In the lab, BaRuO3 (R-3m) shows a volume of 13.78 Å³/atom (diffraction). With r²SCAN, we obtain for six-layer hexagonal barium ruthenate a volume of 13 Å³/atom.

With r²SCAN, we obtain for a neutral B-site vacancy in tetragonal Mg₂Rh₅ZnB₂ (space group P4/mbm, No. 127) (B-rich limit) a unrelaxed formation energy of 2.37 eV and a change of net moment of 0.0 μB.

With r2SCAN+rVV10 with HSE06 band edges, we obtain for antisite Te on the Cd sublattice in cubic Mg₃CdTe₄ (space group P4̄3m, No. 215) a transition level above valence band (-1/-2) of 1.97 eV and a transition level below conduction band (-1/-2) of 0.79 eV.

Calculations on the (0001) trigonal CsSb(PO₄)₂ surface (space group P3̄, No. 147) (outermost layer half a layer of Cs, subsurface O, from the bulk band edges) with HSE06 yield an ionization energy of 6.7 eV.

Calculations on Si vacancy in Mg2SiSe4 (space group Pnma) (in the growth that favours it most) with r2SCAN with HSE06 band edges yield a formation energy with Fermi level at valence band top (charge +2) of 0.06 eV, a formation energy with Fermi level at valence band top (charge +1) of 0.90 eV, a formation energy with Fermi level at valence band top (charge 0) of 2.19 eV, a formation energy with Fermi level at valence band top (charge -3) of 7.83 eV and a formation energy with Fermi level at valence band top (charge -4) of 10.39 eV.

Calculations on a Cl dopant on a S site in rhombohedral sodium metathioborate (space group R3̄c, No. 167) (Wyckoff position 18e at (0.24, 0, 0.25)) with r2SCAN with HSE06 band edges (remark: further charges may be stable) yield a transition level above valence band (+1/0) of 2.29 eV and a transition level below conduction band (+1/0) of 1.21 eV.

With r2SCAN+rVV10, we obtain for rhombohedral Pu₂TeI₂ (space group R3̄m, No. 166) a site moments (Pu) of 5.41 μB, a site moments (Te) of -0.07 μB and a site moments (I) of -0.04 μB.

Calculations on antisite Si on the Zr sublattice in monoclinic ZrSi₂O₆ (space group C2/c, No. 15) with DD-RSH-CAM yield a transition level above valence band (+2/+1) of 0.90 eV, a transition level below conduction band (+2/+1) of 8.28 eV, a transition level above valence band (+1/0) of 2.20 eV and a transition level below conduction band (+1/0) of 6.98 eV.

With r²SCAN, we obtain for the (0001) hexagonal LaCu₂ surface (space group P6/mmm, No. 191) (outermost layer 2 Cu, subsurface La and, on the other side, outermost layer La, subsurface 2 Cu) a mean surface energy of 1.14 J/m² and a mean tensile surface stress averaged over directions of 0.4 N/m.

With HSE06, we obtain for the (011̄2) rhombohedral Rb₅InPb₈ surface (space group R3̄m, No. 166) (outermost layer Rb (out of RbPb), subsurface Pb (out of RbPb) and Rb, from the bulk band edges) an electron affinity of 1.9 eV.

Calculations on the (001) orthorhombic barium uranate surface (space group Pbcm, No. 57) (outermost layer half a layer of BaO, subsurface O, from the bulk band edges) with HSE06 yield an ionization energy of 5.4 eV.

With r2SCAN+rVV10 with HSE06 band edges, we obtain for a N-site vacancy in h-boron nitride a transition level above valence band (+1/0) of 3.21 eV, a transition level below conduction band (+1/0) of 2.31 eV, a transition level above valence band (0/-1) of 4.28 eV and a transition level below conduction band (0/-1) of 1.24 eV.

With HSE06, we obtain for the (010) orthorhombic YCrS₃ surface (space group Pnma, No. 62) (outermost layer half a layer of Cr, subsurface S, from the bulk band edges) an ionization energy of 5.7 eV.

With r2SCAN+rVV10, we obtain for a random mixed crystal of Mo(S₁₋ₓTeₓ)₂ (x = 0.3665) (space group P6₃/mmc, No. 194) a mixing energy of 27.2 meV/atom, an interaction parameter of 0.176 eV per shared site, a density of 5.98 g/cm³ and a volume above Vegard's law of 3.2 %.

With r²SCAN, we obtain for a single Ir ↔ Si site swap in tetragonal YIr₂Si₂ (space group P4/nmm, No. 129) (charge: 0) an energy to exchange two nearby atoms of 1.97 eV.

Calculations on the (100) surface of YAlGeO5 (space group Pbam) (ending in half a plane of Al2O2 over 2 O, from the bulk band edges) with HSE06 yield an electron affinity of 1.3 eV.

With DD-RSH-CAM, we obtain for a native O interstitial in titanium dioxide-B a transition level above valence band (0/-2) of 3.58 eV and a transition level below conduction band (0/-2) of 1.89 eV.

With r²SCAN, we obtain for the (001) monoclinic praseodymium scandium borate surface (space group C2/c, No. 15) (outermost layer 2 O, subsurface Sc and, on the other side, outermost layer O, subsurface O and B) a mean surface energy of 0.95 J/m², a filled surface states above valence top of 0.77 eV and a mean tensile surface stress averaged over directions of 1.4 N/m.

With HSE06, we obtain for the (011) monoclinic LaCuTeSe surface (space group P2₁/c, No. 14) (outermost layer Cu, subsurface Te, from the bulk band edges) an ionization energy of 4.7 eV.

With HSE06, we obtain for the (11-20) surface of MgZrO3 (space group R3c) (ending in O over 2 O, from the bulk band edges) an electron affinity of 1.9 eV.

With r²SCAN, we obtain for silicon dissolved at low concentration in orthorhombic VCr₂C (space group Cmcm, No. 63) (remark: it replaces V) a heat of solution at saturation of 0.75 eV and a change of volume of -0.6 Å³ per solute atom.

With r²SCAN, we obtain for the (100) tetragonal Zr₂TiZn₃ surface (space group P4/mmm, No. 123) (outermost layer 3 Zn, subsurface Zr₂Ti) a work function of 4.2 eV.

With r2SCAN with HSE06 band edges, we obtain for antisite La on the Zn sublattice in orthorhombic La₂Zn₂O₅ (space group Pnma, No. 62) (4c (0.04, 0.25, 0.95)) a unpaired electrons (charge +1) of 0.00, a unpaired electrons (charge 0) of 1 and a unpaired electrons (charge -1) of 0.00.

With r2SCAN+rVV10, we obtain for the (010) surface of CdBeTe2 (space group Pmc21) (ending in Te over Be, from the bulk band edges) an ionization energy of 5.4 eV.

Calculations on a Tl dopant on a Pb site in B1 lead telluride (at the defect's most favorable μ limit) with r2SCAN+rVV10 with HSE06 band edges (remark: further charges may be stable) yield a formation energy with Fermi level at valence band top (charge +1) of 0.55 eV and a formation energy with Fermi level at valence band top (charge -1) of 0.40 eV.

Calculations on a C dopant on a N site in monoclinic SrSiN₂ (space group P2₁/c, No. 14) (Wyckoff position 4e at (0.28, 0.73, 0.12)) with HSE06 yield a transition level above valence band (+1/0) of 0.41 eV, a transition level below conduction band (+1/0) of 3.66 eV, a transition level above valence band (0/-1) of 1.41 eV and a transition level below conduction band (0/-1) of 2.66 eV.

With r2SCAN with HSE06 band edges, we obtain for a native Ba interstitial in rhombohedral Ba₂Zr₇O₁₆ (space group R3̄, No. 148) (remark: further charges may be stable) an emission width at 300 K (hole capture at charge +1) of 0.61 eV.

With CCSD(T) embedded in RPA+, we obtain for migration of the Hf interstitial in zinc sulphide (zinc-blende, q=+4) (remark: In r2SCAN a form with the displaced host atom further from the guest, or the host further rearranged, lies up to 0.3 eV below the lowest compact form; this method missed its lab check) a migration barrier (in all three dimensions) of 0.86 eV.

Calculations on antisite Ta on the Li sublattice in monoclinic LiTa₃O₈ (space group C2/c, No. 15) with DD-RSH-CAM yield a zero phonon line (hole capture at charge +3) of 4.54 eV, a relaxation energy (hole capture at charge +3) of 1.06 eV, a mean phonon energy (hole capture at charge +3) of 85 meV, a lower bound on the Huang Rhys factor (hole capture at charge +3) of 12.4, a classical barrier to nonradiative capture (hole capture at charge +3) of 2.86 eV and an emission peak if radiative (hole capture at charge +3) of 3.48 eV.

With r²SCAN, we obtain for the (001) tetragonal LaMg₂AuGa surface (space group I4mm, No. 107) (outermost layer La, subsurface Ga and, on the other side, outermost layer Au, subsurface 2 Mg) a mean surface energy of 1.10 J/m² and a mean tensile surface stress averaged over directions of 0.1 N/m.

Calculations on the (101) orthorhombic Cd₂GeAs₄ surface (space group Pnma, No. 62) (outermost layer 2 Cd, subsurface As, from the bulk band edges) with r²SCAN yield an electron affinity of 4.1 eV.

Calculations on interstitial H in tetragonal ZnBeGe₂N₄ (space group I4̄, No. 82) (at the defect's most favorable μ limit) with r2SCAN with HSE06 band edges yield a formation energy with Fermi level in mid gap of 1.49 eV.